DFT results

- ordered Hg0.5Cd0.5S [Cm, #8]: r2SCAN formation energy -0.52 eV per atom
- hexagonal lithium peroxide [P63/mmc, #194]: WC theoretical smallest direct gap 2.070 eV; vs observed: optical gap = 3.0 eV (powder, 295 K, UV/Vis diffuse reflectance)
- La2Ga2TeSe3 [Pm]: PBEsol formation energy -1.34 eV per atom
- B5N3PAs [Imm2, #44], pressurized to 6 GPa: r2SCAN longest distance from B to its first shell of neighbours 1.923 Å, change in volume -2.258 %
- ZnIrLa [P-6m2, #187], uniaxial [1-100] strain of +0.8%: PET-MAD-S 1.6 (machine-learned potential) (remark: without LO-TO splitting) highest zone-center phonon 201 cm⁻¹
- AgRu4MoNb2 [P4/mmm, #123]: BEEF-vdW density of states within about 0.2 eV of the Fermi level 0.852 states/eV per atom
- MnGaGe [P4/nmm], +2.25% shear strain between [110] and [001]: HSE06 lowest optical phonon at the zone centre (negative if imaginary) 81.34 cm⁻¹
- ordered Sn0.25Si0.375Ge0.375 [Pm, #6]: PET-OMat-S (machine-learned potential) bulk modulus 58 GPa
- BiCaKI6 [P312, #149], (0001) plane strained biaxially by -0.8%: PBEsol (remark: without LO-TO splitting) highest zone-center phonon 186 cm⁻¹
- trigonal selenium, uniaxial [1-100] strain of +1.5%, laterally clamped: MACE-MPA-0+D3(BJ) (machine-learned potential) (remark: without LO-TO splitting) highest zone-center phonon 208 cm⁻¹; vs observed: unstrained Se (trigonal, P3121): highest zone-centre phonon = 237 cm⁻¹ (A1 Raman)
- Co4Fe3Ge2 [P-3m1, #164]: PBEsol density of states within about 0.2 eV of the Fermi level 0.636 states/eV per atom, spin polarisation near the Fermi level -30.03 %, shear modulus (Hill average) 87.15 GPa, Young's modulus (Hill average) 230.2 GPa, elastic constant C11 370.6 GPa, elastic constant C12 156.4 GPa
- SnSrC [P4/nmm, #129]: HSE06 density of states within about 0.2 eV of the Fermi level 0.192 states/eV per atom, shear modulus (Hill average) 36.03 GPa, Young's modulus (Hill average) 86.23 GPa, elastic constant C11 90.67 GPa, elastic constant C12 13.84 GPa, elastic constant C13 24.95 GPa
- AlY2CaO [P4/mmm, #123]: SevenNet-0 (machine-learned potential) (remark: without LO-TO splitting) highest zone-center phonon 293 cm⁻¹
- Ni2Y2Te [P-6m2, #187]: PET-OMat-S (machine-learned potential) elastic constant C44 33.79 GPa, Poisson's ratio (Hill average) 0.353, longitudinal speed of sound in a polycrystal 4.169 km/s, transverse speed of sound in a polycrystal 1.988 km/s, elastic Debye temperature 236.3 K
- Ca2Al2O5 [Fmmm]: MN15 theoretical band gap 6.82 eV
- BaVO2H [P4/mmm]: SevenNet-l3i5 (machine-learned potential) (remark: without LO-TO splitting) highest zone-center phonon 470 cm⁻¹
- FeSi-type RuSi [P213]: PBEsol volume 12.9 Å³ per atom
- bismuth oxyselenide [I4/mmm, #139], (100) plane strained biaxially by +3%: PBEsol energy relative to the unstrained cell 14.07 meV/atom, mean in-plane stress, positive in tension 3.992 GPa
- NaPS [P21/m, #11]: r2SCAN electron effective mass 0.35 electron masses
- SnCa2GeTe4 [P2/m, #10]: B3LYP bulk modulus 38 GPa
- Al5CuTi4 [P-6m2, #187]: EAM (force field) shear modulus (Hill average) 26.70 GPa, Young's modulus (Hill average) 71.46 GPa, elastic constant C11 123.0 GPa, elastic constant C12 65.00 GPa, elastic constant C13 40.71 GPa, elastic constant C33 124.8 GPa
- Li2H4O2BrI [Pmm2], +1% uniaxial strain along [001], other dimensions held: r²SCAN+D3(BJ) energy relative to the unstrained cell 0.194 meV/atom, uniaxial stress, positive in tension 0.444 GPa
- InGa2Te2 [R3m]: PBEsol elastic constant C33 67.73 GPa, elastic constant C44 32.63 GPa, Poisson's ratio (Hill average) 0.261, longitudinal speed of sound in a polycrystal 3.364 km/s, transverse speed of sound in a polycrystal 1.913 km/s, elastic Debye temperature 214.4 K
- Co3Fe2Ge [P-3m1, #164]: MS-PBEl (remark: doubtful: it includes the strain energy of another functional's geometry) formation energy -0.29 eV per atom
- AlInZnO4 [Imma, #74]: r2SCAN electron effective mass 0.28 electron masses
- Ag2CdSnSTe3 [Cm]: PET-OMat-S (machine-learned potential) volume 32.2 Å³ per atom
- Pt6Mg2B [Fm-3m, #225]: PET-MAD-S 1.6 (machine-learned potential) formation energy -0.70 eV per atom
- Pb2CdSnTe4 [P4mm]: r2SCAN formation energy -0.40 eV per atom
- CsCaTlF4 [I4mm]: r2SCAN lowest optical phonon at the zone centre (negative if imaginary) -64.44 cm⁻¹, mean electronic relative permittivity 2.588, long-wavelength refractive index (mean over directions) 1.609, birefringence (extraordinary less ordinary index) 0.002
- ZnCa3N2O [P4/mmm, #123]: r2SCAN density 3.538 g/cm³, mean distance to the nearest neighbour 2.125 Å, lattice constant a 3.533 Å, lattice constant c 8.634 Å, mean distance from the Ca site to its first shell of neighbours 2.475 Å
- Al2In2AsSb3 [P-4m2, #115]: PBEsol theoretical smallest direct gap 0.296 eV
- Mg5SSe4 [I4/mmm]: LC-ωPBE volume 19.4 Å³ per atom